Simulation summary

According to rMS-RPBEl, tetragonal CaCuAs (I4_1md) has a D(E) averaged from about 0.2 eV below to about 0.2 eV above EF of 0.276 states/eV per atom and a ΔE relative to P63/mmc of 56.29 meV atom⁻¹.
According to mBJ, CaSnO3 (P4/mbm) has an absorption edge at α = 10 μm⁻¹ of 5.465 eV, a reflectance at 589 nm of 8.373 %, an index of refraction at 589 nm of 1.814, an extinction coefficient at 589 nm of 0.000, an index of refraction at 193 nm of 2.159 and an extinction coefficient at 193 nm of 0.259.
At the HISS level, orthorhombic Hf6MoCu (Pmmm) shows a D(E) averaged from about 0.2 eV below to about 0.2 eV above EF of 0.864 states/eV per atom.
According to LDA, monoclinic Mg2CdGeS4 (Cm) ((001) plane strained biaxially by +3%, remaining dimensions unchanged) has a D(E) averaged from about 0.2 eV below to about 0.2 eV above EF of 0.025 states/eV per atom.
According to r2SCAN, Pb3Ge7 (I-4m2) has a volumetric mass density of 6.706 g/cm3, a nearest-neighbor distance averaged over all atoms of 2.597 Å, a lattice parameter along the a axis of 3.967 Å, a c-axis length of 35.56 Å and a mean Pb-site bond distance (CN = 4) of 3.116 Å.
At the PET-MAD-S 1.6 (machine-learned potential) level, tetragonal ordered Cs0.6Na0.4Cl0.6I0.2Br0.2 (I-4m2) shows an E_form of -1.99 eV per atom.
At the HSE06 level, cubic perovskite TlMnF3 (-2% [001] uniaxial strain) shows a net magnetization of 0.00 Bohr magnetons per atom.
At the revPBE0 level, orthorhombic K2PdS2 (Cmc2_1) shows a calculated bandgap of 3.08 eV.
At the vdW-DF level, trigonal HfPd2O6 (P-31m) shows a lowest optical-branch frequency at the BZ center (negative for an imaginary mode) of 148.2 cm^-1.
According to r2SCAN, Zr3TiO8 (I-42m) (+1.6% biaxial strain in the (001) plane) (remark: doubtful) has an effective mass of electrons of 2.61 mₑ.
According to HSE06+D3, hexagonal Kr (P6_3/mmc) (P = 1 GPa) has a relative volume variation of -22.89 %.
According to PBEsol, orthorhombic Gd2B3C2 (Cmmm) (+1.5% [001] uniaxial strain) has a longest C bond length in the first coordination shell of 1.532 Å and an avg. transverse strain εT of -0.333 %.
According to r2SCAN, orthorhombic Ca2BiTaO6 (Amm2) has a volumetric mass density of 4.442 g/cm3, a nearest-neighbor distance averaged over all atoms of 2.008 Å, a lattice parameter along the a axis of 7.444 Å, a cell length b of 5.979 Å, a c-axis length of 9.510 Å and a mean Ca-site bond distance (CN = 11) of 3.121 Å.
According to LAK, HfSnPt2S8 (C2/m) (C2/m order with 33% unlike pairs) has a calculated bandgap of 1.27 eV.
According to r2SCAN-L, tetragonal MnGaGe (P4/nmm) (FM state) has a D(E) averaged from about 0.4 eV below to about 0.4 eV above EF of 0.484 states/eV per atom, a spin polarization near the Fermi level of 21.35 % and a largest local magnetic moment (spin contribution) of 2.528 Bohr magnetons. In experiments on MnGaGe (Cu2Sb type, P4/nmm), the ordered moment is 1.66 μB (for Mn, M(I) site).
According to DD-RSH-CAM, PbSbAsO6 (P312) has a calculated bandgap of 4.40 eV.
At the r2SCAN level, Ta4Ir3 (P6/mmm) (on the lattice of Ta4Co3) shows a D(E) averaged from about 0.2 eV below to about 0.2 eV above EF of 0.709 states/eV per atom.
At the rVV10 level, monoclinic C2H9N4O4As (Cc) (P = 0.5 GPa) shows a lowest optical-branch frequency at the BZ center (negative for an imaginary mode) of 36.48 cm^-1.
At the r2SCAN level, trigonal TlMgSbBr6 (P312) shows a V/N of 35.1 Å^3/atom.
At the BEEF-vdW level, cubic PtBr2 (Pa-3) (remark: doubtful: the cell is unstable against strain in DFT) shows a stiffness matrix element C11 of -321.4 GPa, a stiffness matrix element C12 of 257.6 GPa and a stiffness matrix element C44 of -2.04 GPa.
According to HSE06, orthorhombic ordered YSc0.5In0.5N2 (Pmm2) has a V/N of 13.2 Å^3/atom.
According to r2SCAN, Nb4GaS8 (F-43m) has a V/N of 19.4 Å^3/atom. When it is measured, the volume is 19.14 Å³/atom (293 K, diffraction).
According to LDA, Cu4In3Sn3 (P3m1) (remark: doubtful) has a D(E) averaged from about 0.2 eV below to about 0.2 eV above EF of 0.317 states/eV per atom.
At the HSE06 level, orthorhombic PbCO3 (Pmmn) shows a V/N of 13.0 Å^3/atom. In experiments on PbCO3 (Pnma), the volume is 13.50 Å³/atom (diffraction).